When Sn₂Rh [Cmce] is calculated with r²SCAN, the volume per atom is 21 Å³/atom. Experiment gives Sn2Rh (I4/mcm) a volume of 19.25 Å³/atom (diffraction).